[HSE06] K2H2TeS in Cm, No. 8: ΔH_mix relative to KHTe (P1) and KHS (P1) = 9.504 meV/atom
[PBEsol] YCoSi in P4/nmm, No. 129: net spin moment = 0.04 μB/atom
[SevenNet-0 (machine-learned potential)] CoPd5 in P-62m, No. 189: bulk modulus B = 172 GPa
[AM05] Sc3Co6In2Ga in C2/m, No. 12: density of states within about 0.4 eV of the Fermi energy = 0.515 states/eV per atom
[PET-OMAD-S+D3(BJ) (machine-learned potential)] InGa5BAs7 in R3m, No. 160, [0001] axis strained uniaxially by +1.5% (remark: without LO-TO splitting): highest phonon wavenumber at q = 0 (without LO–TO splitting) = 618 cm-1
[r²SCAN] LuCuSe2 in Pnma, No. 62, fixed ScCuSe2 cell: nearest-neighbor distance averaged over all atoms = 2.460 Å, average distance from the Lu site to its 9 nearest neighbors = 2.917 Å
[PBEsol] In3Al2P5 in I-4m2, No. 119, (001) biaxial strain, ε∥ = +2%, ε⊥ = 0 (remark: without LO-TO splitting): highest phonon wavenumber at q = 0 (without LO–TO splitting) = 402 cm-1
[LDA] Li2HfI6 in R-3, No. 148: average volume per atom = 30.8 Å3/atom
[r²SCAN] TaZr2Mn in Immm, No. 71: average volume per atom = 18.1 Å3/atom
[HISS] Pt4Ag3 in I4/mmm, No. 139: average volume per atom = 16.0 Å3/atom
[LDA] Ir2Rh2Cu in Cm, No. 8, at p = 10 GPa: calculated bandgap energy = 0.00 eV
[PET-OMat-S (machine-learned potential)] zinc-blende GaAs in F-43m, No. 216: average volume per atom = 23.8 Å3/atom [measured: volume = 22.59 Å³/atom (diffraction)]